First-principles data

formula  symmetry  functional  remark  mean atomic volume [Å3/atom]  observed
Sr5Nb2V2O15  P3m1  PET-OMAD-S (machine-learned potential)  -  12.3  -
Ca2Nb4Ir3Pt  Amm2  GGA-PBEsol  -  20.4  -
CdMn2Br6  P-31m  rVV10  -  27.7  -
NbZn  P4/nmm  SevenNet-0 (machine-learned potential)  doubtful: it relaxed to a cell whose proportions differ from the given one's by over 8%  16.9  -
MnO  P42/mmc  SevenNet-l3i5 (machine-learned potential)  -  13.7  MnO (Fm-3m): volume = 10.99 Å³/atom (diffraction)
ordered Hf0.5Ti1.5P  I4mm  r2SCAN meta-GGA  -  15.4  -
HfTi2Te6  P-31m  rev-vdW-DF2  -  27.6  -
rock salt niobium monocarbide  Fm-3m  GGA-PBEsol  -  11.0  volume = 11.16 Å³/atom (diffraction)
Cr2PdTe6  P-31m  rVV10  -  26.7  -
Au6ZnCu  P4/mmm  SG4  -  15.9  -
Sr4In2Au6Sn3Ge5  Fmm2  HSE06 hybrid DFT  -  23.5  -
VPd7  I4/mmm  SevenNet-l3i5 (machine-learned potential)  -  15.2  -
BiSb3Se4Te2  Cm  rev-vdW-DF2  -  29.4  -
Sc2BiO2  I4/mmm  r2SCAN+D3(BJ)-ATM  -  16.9  -
HgZn2S2Se  P3m1  HSE06 hybrid DFT  -  23.0  -
Cu2InSb  Pmc2_1  GGA-PBEsol  -  17.8  -
ZrW2MoN2  P4mm  r2SCAN+rVV10  -  12.8  -
Sn2BO3Br  P321  r2SCAN meta-GGA  -  19.5  -
MoO3  Cc  N12  doubtful  14.0  MoO3 (Pnma): volume = 12.69 Å³/atom (diffraction)
LaCdIn2Al4  P4/mmm  BEEF-vdW  -  24.1  -
MoRu4Co  P-6m2  GGA-PBEsol  -  13.2  -
ZnPS3  P-1  HSE06+D3  -  21.5  -
Y2Ir3Ga  P6_3/mmc  r2SCAN meta-GGA  -  17.8  -
Hg3Zn3Se4Te2  Cm  PET-OMat-S (machine-learned potential)  -  29.1  -